First-principles data

We ran HSE06@PBE on a sheet of HfSn2S5Se (-1.5% biaxial strain in its plane) (remark: doubtful) and found that its E_vac − E_CBM is 5.2 eV.

When SnSiO4 (C2221, orthorhombic) (+2% biaxial strain in the (001) plane) is calculated with B3LYP, the computed minimum direct band gap is 5.078 eV.

When GaAlAsSb (P3m1, trigonal) is calculated with DFT-PBEsol, the bulk modulus K is 58 GPa.

We ran HSEsol on Sc2ZnSiO6 (P21/c, monoclinic) (+0.75% shear strain between [100] and [010]) and found that its computed band-gap energy is 6.2 eV.

We ran WC on Cu2PbGeS4 (I-4, tetragonal) and found that its computed minimum direct band gap is 0.993 eV. As measured, Cu2PbGeS4 (P31) has a smallest direct gap of 1.78 eV (powder, diffuse reflectance).

We ran DFT-PBEsol on LaRh3Ga2 (P6/mmm) (-1% biaxial strain in the (0001) plane) and found that its volume per atom is 17 Å³ per atom.

We ran PET-OMat-S (machine-learned potential) on Cs6CoZnCl10 (I-42m, tetragonal) and found that its bulk modulus K is 11 GPa.

We ran r2SCAN+rVV10 on AlGaN2 (P3m1, trigonal) (-3% biaxial strain in the (11-20) plane, other dimensions held) and found that its wavenumber of the lowest-lying optical phonon at the Brillouin zone centre (negative if imaginary) is 185.7 1/cm.